Computed values

We ran rSCAN on NbAs (I4₁md) and found that its frequency of the lowest Γ-point optical mode (negative values denote imaginary frequencies) is 146.0 cm^-1.

We ran GGA-PBEsol on rock-salt SnS (Fm-3m) (remark: without LO-TO splitting) and found that its highest-frequency Γ mode without LO–TO splitting is 40 cm^-1.

We ran MACE-MPA-0 (machine-learned potential) on AlScO₃ (Imma) and found that its frequency of the lowest Γ-point optical mode (negative values denote imaginary frequencies) is -67.28 cm^-1.

When AlInSc₃N₅ (Cm) (+3.6% biaxial strain in the (100) plane) is calculated with GGA-PBE, the calculated E_gap is 0.90 eV.

When ZnSiO₃ (C2/m) is calculated with MACE-MPA-0 (machine-learned potential), the formation enthalpy is -2.20 eV/atom. In the lab, ZnSiO3 (phase not stated) shows a formation enthalpy of -1260 kJ/mol (298 K).

When B₂NP (R3m) (-1% biaxial strain in the (0001) plane) is calculated with PET-MAD-S 1.6 (machine-learned potential), the V/N is 8.7 Å³/atom.

We ran GGA-PBE on Ta3VO10 (Pm) and found that its V/N is 13.7 Å³/atom.

When W₄ZrC₅ (P-6m2) is calculated with MACE-MPA-0 (machine-learned potential), the formation enthalpy is -0.12 eV/atom.

We ran PET-OMat-S (machine-learned potential) on ordered Sn₀.₅Ge₀.₅ (P6₃mc) (+1.6% uniaxial strain along [11-20], other dimensions held) and found that its E(ε) − E(0) is 1.812 meV/atom and its σ (uniaxial, tension positive) is 1.298 GPa.

We ran PET-OMat-S (machine-learned potential) on monoclinic YLiO₂ (+2.4% biaxial strain in the (001) plane) and found that its V/N is 13.5 Å³/atom. When unstrained YLiO2 (P21/c) is measured, the volume is 12.87 Å³/atom (diffraction).

We ran GGA-PBEsol on Na₃Sb (P6₃/mmc) (on the lattice of Na3As) and found that its calculated E_gap is 0.82 eV. Measurements on unstrained Na3Sb (α, P63/mmc) find a band gap of 1.1 eV.

When InBi (P4/nmm) (-1.2% uniaxial strain along [001]) is calculated with GGA-PBEsol, the V/N is 29.1 Å³/atom. When unstrained InBi (P4/nmm) is measured, the volume is 29.88 Å³/atom (diffraction).